Calculated properties

Compound; Space group; Case; Theory; Volume [Å³/atom]; measured
cubic KNaSbNbO6; F-43m, cubic; -1.5% isotropic strain within the (110) plane; PBE; 12; -
monoclinic Y4Sc2InBN8; Pm, monoclinic; -; PBE; 14; -
B1 GaN; -; -; optB88-vdW; 10; GaN (P63mc): volume = 11.52 Å³/atom (diffraction)
La2ScAlO6; R-3; -0.8% biaxial strain in the (0001) plane; SevenNet-0 (machine-learned potential); 12; -
Ge7Si3; Imm2; -; GFN1-xTB (tight binding); 24; -
rhombohedral ordered Ge0.25Si0.75; R3m, rhombohedral; -; GFN1-xTB (tight binding); 23; -
Hg6S5Te; P3m1; -; MACE-MPA-0 (machine-learned potential); 29; -
YScGa2O6; P-3m1; -1.5% biaxial strain in the (10-10) plane; CHGNet 0.3.0 (machine-learned potential); 12; -
wurtzite AlSb; -; -; PBE; 30; AlSb (F-43m): volume = 28.86 Å³/atom (diffraction)
Li2PbWO6; P4/m; -; r²SCAN+rVV10; 12; -
tetragonal LaCu2Si2; I4/mmm, tetragonal; ε_[110] = +1.5%, uniaxial; PBEsol; 17; -
trigonal ordered Sc0.5Ga0.25Al0.25N; P3m1, trigonal; -3% isotropic strain within the (0001) plane; PBEsol; 12; -
4H-SiC; P63mc, hexagonal; -; revPBE; 11; SiC (24-layer polytype, R3m): volume = 10.37 Å³/atom (diffraction)
trigonal WVS2Se2; P3m1, trigonal; -; PBE+D3(BJ); 18; -
hexagonal ordered Si0.5Sn0.5; P63mc, hexagonal; at 8 gigapascals; GFN1-xTB (tight binding); 25; -
tetragonal LaPd2Si2; I4/mmm, tetragonal; +0.75% isotropic strain within the (001) plane; PBE; 19; -